1. Cr2GeS4 (P2/m): r2SCAN+rVV10 (remark: the magnetic order is undecided) site magnetic moment (max.) 2.88 Bohr magnetons, magnetisation μ$_{0M}$ 0.55 T, spin polarization ratio at the Fermi energy (absolute value) 75 %, energy gain of the FM state over the most stable alternative spin configuration 3.3 meV per magnetic atom
2. AlPCl8 (P-4): PBE volume per atom 40.1 Å^3/atom
3. stannous chloride (P6$_{3}$/m): r2SCAN+rVV10 volume per atom 27.2 Å^3/atom; vs experiment: SnCl2 (Pnma): volume = 26.49 Å³/atom (diffraction)
4. Fe3O2F5 (Cc): r2SCAN+U ρ 4.35 g cm⁻³, energy above the convex hull of competing phases 25 meV per atom
5. ThTi$_{2}$N$_{4}$ (Pmmn): r2SCAN ρ 6.97 g cm⁻³, energy above the convex hull of competing phases 49 meV per atom, cohesive energy per atom 6.63 eV atom⁻¹
6. copper indium telluride (I$\bar{4}$2d): r2SCAN volume per atom 30.3 Å^3/atom; vs experiment: volume = 29.33 Å³/atom (diffraction)
7. PdTeS (Pc): r2SCAN+rVV10 E$_{form}$ -0.29 eV atom⁻¹
8. GeAs$_{2}$O$_{4}$F$_{2}$ (P$\bar{1}$): PBE net magnetization 0.00 μB per atom
9. MgMn$_{3}$CoNi$_{3}$ (P4mm): r2SCAN site magnetic moment (max.) 3.62 Bohr magnetons, magnetisation μ$_{0M}$ 1.64 T, spin polarization ratio at the Fermi energy (absolute value) 73 %, energy gain of the FM state over the most stable alternative spin configuration 12 meV per magnetic atom
10. SrIr$_{2}$ (P6$_{3}$/mmc): r2SCAN E$_{form}$ -0.32 eV atom⁻¹
11. Fe$_{4}$AsSe$_{7}$ (R3): r2SCAN volume per atom 16.2 Å^3/atom
12. KFeO$_{3}$ (I4$_{1}$32): r2SCAN+U E$_{form}$ -1.26 eV atom⁻¹
13. lithium metaborate (Pna2$_{1}$): r2SCAN+rVV10 ρ 2.90 g cm⁻³, energy above the convex hull of competing phases -42 meV per atom, cohesive energy per atom 6.01 eV atom⁻¹; vs experiment: LiBO2 (P21/c): density = 2.223 g/cm³ (298 K)
14. RbCrVCl7 (P42/mmc): the learned potential PET-OMATPES, at its own relaxed structure and not DFT's MLIP-relaxed volume 24.19 Å^3/atom, MLIP formation energy (MLIP-relaxed structures) -1.690 eV atom⁻¹, MLIP energy above competing phases (MLIP-relaxed structures) 72 meV per atom
15. orthorhombic dysprosium manganite: r2SCAN+U fit to orders, Monte Carlo Curie temperature from exchange parameters fitted to energies of magnetic configurations 98 K
16. MgCoO(AsO4) (C2/c): r2SCAN+U net magnetization 0.00 μB per atom
17. Rb$_{3}$BeF$_{5}$ (P$\bar{4}$3m): PBE volume per atom 20.3 Å^3/atom
18. AuLuTe₂ (#113): r2SCAN+rVV10 ρ 9.52 g cm⁻³, energy above the convex hull of competing phases 62 meV per atom, cohesive energy per atom 4.24 eV atom⁻¹
19. tungstenite (tungsten disulfide) (P6$_{3}$/mmc): rev-vdW-DF2 ρ 7.61 g cm⁻³, energy above the convex hull of competing phases -893 meV per atom; vs experiment: density = 7.7325 g/cm³ (tungstenite, X-ray)
20. PaON (F$\bar{4}$3m): r2SCAN+rVV10 modulus of rigidity (G) 111 GPa, Young's modulus 291 GPa
21. Li$_{2}$Mn$_{2}$O$_{5}$ (P$\bar{1}$): r2SCAN net magnetization 0.00 μB per atom
22. CaCo4O8 (C2/m): r2SCAN+U (remark: the magnetic order is undecided) site magnetic moment (max.) 1.02 Bohr magnetons, magnetisation μ$_{0M}$ 0.00 T, energy gain of the FM state over the most stable alternative spin configuration -20 meV per magnetic atom
23. YPtCl$_{7}$ (R3): r2SCAN+D4 calculated band gap of the free-standing monolayer 1.82 eV
24. Pt$_{3}$Sn (I4/mmm): PBE modulus of rigidity (G) 30 GPa, Young's modulus 85 GPa
25. Li$_{2}$MgF$_{4}$ (P4$_{1}$22): HSE06 calculated bandgap 10.12 eV
26. Ca$_{3}$PbSe$_{4}$ (Pm$\bar{3}$m): HSE06 calculated smallest valence-to-conduction band separation at the same k-point 1.43 eV
27. ZrVTe (P4/nmm): r2SCAN+rVV10 E$_{form}$ -0.51 eV atom⁻¹
28. Y(BH4)Br2 (C2/m): r2SCAN+rVV10 calculated smallest valence-to-conduction band separation at the same k-point 4.23 eV
29. KAgCl$_{3}$ (C2/m): r2SCAN+rVV10 ρ 3.35 g cm⁻³, energy above the convex hull of competing phases -25 meV per atom, cohesive energy per atom 2.93 eV atom⁻¹, DOS at E$_{F}$ 0.21 per eV per atom
30. LiCeNi (Pnma): r2SCAN volume per atom 19.3 Å^3/atom
31. Pd$_{3}$Pb$_{2}$S$_{2}$ (Pmma): PBE volume per atom 21.8 Å^3/atom
32. Bi$_{2}$Ge$_{2}$Te$_{5}$ (C2/m): r2SCAN+D4 ρ 6.81 g cm⁻³, energy above the convex hull of competing phases 29 meV per atom; vs experiment: Bi2Ge2Te5 (trigonal, P-3m1): density = 7.17 g/cm³ (293 K, from X-ray cell)